hybrid DFT (HSE06) run on orthorhombic Ga3Al3Rh4Ir2 in Pmmm, No. 47 finished: ΔHf = -1.06 eV/atom
hybrid DFT (HSE06) run on rhombohedral BaIn2CaCl6 in R3, No. 146 finished: ρ_calc = 2.957 g/cc, average distance from each atom to its closest neighbor = 2.868 Å, a-axis lattice constant = 7.825 Å, c = 19.69 Å, avg. NN distance at the Ba site (6 neighbors) = 3.054 Å
DFT (PBEsol) run on orthorhombic HgCdAg4Br8 in Amm2, No. 38 finished: ΔHf = -0.54 eV/atom
DFT (PBEsol) run on hexagonal GaZnAg6 in P-6m2, No. 187, under 9 GPa pressure (remark: doubtful: the k-mesh, or the interpolation on it, may be too coarse) finished: density of states within about 0.2 eV of the Fermi energy = 0.263 states/eV per atom
DFT (r2SCAN) run on D019 Ti3In in P63/mmc, +0.5% biaxial strain in the (0001) plane finished: volume per atom = 18.1 Å3/atom
DFT (r2SCAN) run on SnHg2Zn3S6 in C2 (remark: doubtful: it includes the strain energy of another functional's geometry) finished: ΔHf = -0.44 eV/atom
WC run on rhombohedral CrVO2 in R-3m, No. 166, up-up-down spin configuration finished: magnetic moment per atom = 0.21 μB/atom
PET-OMat-S (machine-learned potential) run on TaB3 in R-3m finished: volume per atom = 9.0 Å3/atom
DFT (PBEsol) run on tetragonal USb2 in P4/nmm, No. 129 (remark: not the ground state) finished: density of states within about 0.2 eV of the Fermi energy = 2.628 states/eV per atom, near-EF spin polarization = 82.69 %, VRH shear modulus G = 37.60 GPa, VRH Young's modulus = 98.22 GPa, elastic constant C11 = 129.0 GPa, elastic constant C12 = 97.64 GPa
BEEF-vdW run on La2Mn3ZnSi4 in P-4m2 finished: magnetic moment per atom = 0.69 μB/atom
revTPSS run on 1T-PtTe2, ε_biax = +1% in the (0001) plane finished: volume per atom = 24.9 Å3/atom; vs measured: unstrained PtTe2 (P-3m1): volume 24.43 Å³/atom (diffraction)
SevenNet-l3i5 (machine-learned potential) run on orthorhombic BiAg3O6 in Cmmm, No. 65 finished: lowest q = 0 optical phonon frequency ν_opt (minus sign if imaginary) = -225.9 cm⁻¹
DFT (PBEsol) run on In5GaP4Sb2 in Pmm2, -1.6% biaxial strain in the (010) plane finished: E(ε) − E(0) = 5.029 meV per atom, average in-plane stress (tensile positive) = -1.833 GPa
r2SCAN+rVV10 run on C2H6Zn in P21/c, at 4 GPa (remark: doubtful) finished: harmonic average of the effective mass of holes over crystal directions = 1.529 m0
DFT (r2SCAN) run on Ti2Pd3NiGe3 in Amm2, -1.5% biaxial strain in the (001) plane finished: density of states within about 0.2 eV of the Fermi energy = 0.852 states/eV per atom, E(ε) − E(0) = 5.311 meV per atom, average in-plane stress (tensile positive) = -3.678 GPa
revTPSS run on tetragonal MnNaCsCl4Br2 in I-4m2, No. 119 finished: magnetic moment per atom = 0.33 μB/atom
rev-vdW-DF2 run on monoclinic NbInS3 in P21/m, No. 11 finished: volume per atom = 19.9 Å3/atom
sX-LDA run on tetragonal Cu2AgAsSe4 in P-42m, No. 111 finished: calculated band gap = 0.00 eV
DFT (r2SCAN) run on ZnAlAsSe in R3m finished: B0 = 70 GPa
rev-vdW-DF2 run on hexagonal HfSSe in P63mc, No. 186, in the ReSSe lattice finished: density of states within about 0.2 eV of the Fermi energy = 0.822 states/eV per atom
TM run on monoclinic ordered Ti2In0.5Ga0.5 in C2/m, No. 12 (remark: doubtful: the average over energy may be far from the value at the Fermi level itself, and can even change the other way) finished: density of states within about 0.2 eV of the Fermi energy = 0.842 states/eV per atom
DFT (PBEsol) run on tetragonal Mo3NbTa2 in I4/mmm, No. 139, ε_biax = -0.75% in the (001) plane finished: density of states within about 0.4 eV of the Fermi energy = 0.710 states/eV per atom, E(ε) − E(0) = 2.775 meV per atom, average in-plane stress (tensile positive) = -3.490 GPa
r2SCANh run on orthorhombic TiCdCu2Se4 in Fmm2, No. 42 finished: calculated band gap = 1.37 eV
PET-MAD-S 1.6+D3(BJ) (machine-learned potential) run on BaSrCaPbSe4 in P-1, P-1 order finished: VRH shear modulus G = 29.59 GPa, VRH Young's modulus = 73.52 GPa, ω_max(Γ) of the simulation cell = 206.9 cm⁻¹, energy relative to the ordered P2/m structure = -13.99 meV per atom, Poisson's ratio νH in the Hill approximation = 0.242, longitudinal sound velocity vl (polycrystalline) = 4.001 km/s
GAM run on tetragonal Al2NiMn in P4/mmm, No. 123 finished: density of states within about 0.2 eV of the Fermi energy = 0.470 states/eV per atom, average Fermi velocity = 4.642 10⁵ m/s, near-EF spin polarization = -13.96 %, highest spin moment of any atom = 3.268 μ_B
DFT (r2SCAN) run on tetragonal Pd2FeZr in I4/mmm, No. 139 finished: longitudinal sound velocity vl (polycrystalline) = 5.072 km/s, shear sound speed (polycrystalline) = 2.564 km/s, elastic Debye temperature θD = 341.3 K
PET-OMAD-S (machine-learned potential) run on WNi4 in I4/m, +1.5% biaxial strain in the (110) plane finished: E(ε) − E(0) = 5.339 meV per atom, average in-plane stress (tensile positive) = 5.013 GPa
MACE-MPA-0 (machine-learned potential) run on C3H7SbO2 in P-1 (remark: doubtful: it includes the strain energy of another functional's geometry) finished: ΔHf = -0.34 eV/atom
hybrid DFT (HSE06) run on tetragonal Al2MnCr in P4/mmm, No. 123 (remark: doubtful) finished: volume per atom = 15.3 Å3/atom
DFT-LDA run on monoclinic SnGe4Si7 in Cm, No. 8, ε_biax = -1% in the (010) plane finished: E(ε) − E(0) = 2.563 meV per atom, average in-plane stress (tensile positive) = -1.917 GPa
rev-vdW-DF2 run on trigonal Sn4HfSe10 in P-3m1, No. 164, ε_biax = -0.75% in the (0001) plane finished: calculated band gap = 0.38 eV
DFT (PBEsol) run on tetragonal Cu4Ni2PtCo in I4mm, No. 107 finished: B0 = 203 GPa